W (+1% uniaxial deformation along [111]) was studied in optB86b-vdW, where its average DOS within approximately ±0.2 eV of the Fermi level equals 0.462 states/eV per atom, its Fermi velocity averaged over the Fermi surface equals 8.185 10⁵ m/s, its intraband plasma frequency ωp (isotropic average) equals 7.698 eV, its bare in-plane plasma frequency ωp,ab equals 7.701 eV, its c-axis unscreened plasma energy equals 7.692 eV and its direction-averaged resistivity scaling figure of merit (ρ0λ) equals 8.138 10⁻¹⁶ Ω m². When W (Im-3m) is measured, the product of resistivity and mean free path is 10.1 10⁻¹⁶ Ω m² (film, by Fuchs' model, Fuchs-Sondheimer fit of resistivity against thickness). When unstrained W (Im-3m) is measured, the plasma energy is 6.41 eV (Drude fit by eye to infrared optical constants) and the plasma energy is 6.2 eV (295 K, Drude fit).
Al3Ga2Se8 in C2/m, #12 was studied in PBEsol, where its θD from the mean sound velocity equals 288.1 K.
Al2As2GaInSb2 in Cm, #8 was studied in MACE-MPA-0 (machine-learned potential), where its G_Hill equals 22.94 GPa, its Young's modulus (Voigt–Reuss–Hill average) equals 59.88 GPa, its frequency of the highest optical mode at Γ in the computed cell equals 223.5 cm^-1, its isotropic Poisson ratio (VRH) equals 0.305, its vL (polycrystal) equals 3.739 km s⁻¹ and its shear sound speed (polycrystalline) equals 1.981 km s⁻¹.
AlCaPt2Sc in I-4m2, #119 was studied in PET-OMAD-S (machine-learned potential), where its heat of formation equals -1.00 eV atom⁻¹.
Within r2SCAN+D3(BJ), BiS4Sb3Te2 in Cm, #8 (+1% uniaxial deformation along [010]) is found to have a lattice parameter a of 19.23 angstrom, a unit-cell edge length b of 4.091 angstrom, a lattice constant c of 7.072 angstrom, a ρ_calc of 5.763 g/cm³, an average nearest-neighbor distance ⟨dNN⟩ of 2.759 angstrom and a minimum distance from Bi to its nearest neighbors of 2.816 angstrom.
Within SG4, Ba3S4Sn in Pmm2, #25 (under 8 GPa) (remark: doubtful) is found to have an orientationally averaged electronic relative permittivity εr,∞ of 8.127 and a long-wavelength index of refraction (isotropic average) of 2.851.
Within revTPSS, GaTe2Tl in P3m1, #156 (remark: doubtful: it includes the strain energy of another functional's geometry) is found to have a heat of formation of -0.13 eV atom⁻¹.
Within LDA, B3 AlP (+1.2% uniaxial deformation along [111]) is found to have a computed minimum vertical band gap of 3.110 eV. In experiments on unstrained AlP (cubic, F-43m), the smallest direct gap is 3.6 eV (4.2 K, at Γ point).
Cu3MoTi4 in P4/mmm, #123 was studied in r²SCAN, where its net spin moment equals 0.28 μ_B/atom.
Al2AuYZn in I4mm, #107 (cell parameters taken from YCuZnAl2) was studied in HSE06, where its computed Eg equals 0.00 eV.
Within r²SCAN, AlO6RuSr2 in Fm-3m, #225 (under biaxial strain of +1.5% in the (001) plane) (remark: not the ground state; without LO-TO splitting) is found to have a top zone-centre optical mode of 804 cm^-1.
Within PET-OMat-S (machine-learned potential), 2H-AlCuO2 in P6_3/mmc, #194 (under biaxial strain of +1% in the (11-20) plane) is found to have a mean atomic volume of 10.4 Å3/atom. Experiment gives unstrained AlCuO2 (P63/mmc) a volume of 9.99 Å³/atom (diffraction).
Within PET-OMat-S (machine-learned potential), CsFH in C2/m, #12 (under 3 GPa) is found to have a mean atomic volume of 19.8 Å3/atom.
Cd2Fe3Si in R-3m, #166 was studied in r²SCAN, where its average DOS within approximately ±0.2 eV of the Fermi level equals 0.545 states/eV per atom, its spin polarization around the Fermi energy equals -41.61 % and its largest atomic spin magnetic moment equals 2.662 μB.
Ag4InSr in F-43m, #216 was studied in PET-OMat-S (machine-learned potential) (remark: without LO-TO splitting), where its top zone-centre optical mode equals 189 cm^-1.
Ge4Si5Sn in Imm2, #44 was studied in r²SCAN, where its mean atomic volume equals 22.4 Å3/atom.
O8SrTiV2 in P-3m1, #164 was studied in PBEsol, where its computed minimum vertical band gap equals 2.305 eV.
Within PBEsol, Ge5S4Se in C2/m is found to have a bulk modulus of 70 GPa.
NbTa2W3 in Amm2, #38 was studied in r²SCAN, where its heat of formation equals -0.06 eV atom⁻¹.
GeSi6Sn in Pm, #6 was studied in PBEsol, where its frequency of the highest optical mode at Γ in the computed cell equals 491.8 cm^-1 and its energy relative to the composition-weighted average of GeSi3 and SnSi3 in their Pmm2 forms equals 8.717 meV atom⁻¹.
Within r²SCAN, Cu2PdZn3 in P4/mmm, #123 is found to have a mean atomic volume of 13.0 Å3/atom.
Within PBEsol, CdHfO3 in R-3, #148 (ε_biax = +2.4% in the (10-10) plane, all other strains zero) is found to have a strain energy per atom of 14.29 meV atom⁻¹ and an average in-plane stress (tensile positive) of 6.946 GPa.
AgAuIn2 in Fm-3m, #225 was studied in r2SCAN+SOC (remark: doubtful), where its Fermi velocity averaged over the Fermi surface equals 11.91 10⁵ m/s.
CuZnI3Br in P1 was studied in HSE06+D3(BJ), where its mean atomic volume equals 30.5 Å3/atom.
Within SCAN, PdV in P4/nmm, #129 (cell parameters taken from TaPd) is found to have a computed Eg of 0.00 eV.
B7NSb6 in R3, #146 was studied in PET-OMat-S+D3(BJ) (machine-learned potential), where its min. optical phonon freq. at Γ (imag. as negative) equals 127.3 cm^-1.
Within HSE06, Al3Bi2GaSb2 in Fmm2, #42 is found to have a heat of formation of -0.15 eV atom⁻¹.
Within HSE06, Si3Y2 in Imm2, #44 is found to have a θD from the mean sound velocity of 397.9 K.
Au2HgSnTe4 in I-42m, #121 was studied in r²SCAN, where its mean atomic volume equals 33.3 Å3/atom.
CdNi4Sc in F-43m, #216 (+1% uniaxial deformation along [001]) was studied in PBEsol, where its min. optical phonon freq. at Γ (imag. as negative) equals 130.4 cm^-1.
Within PET-MAD-S 1.6+D3(BJ) (machine-learned potential), Ti3N4 in Pnma (remark: without LO-TO splitting) is found to have a top zone-centre optical mode of 817 cm^-1.
NiV2 in C2/m, #12 was studied in PBEsol, where its mean atomic volume equals 11.9 Å3/atom.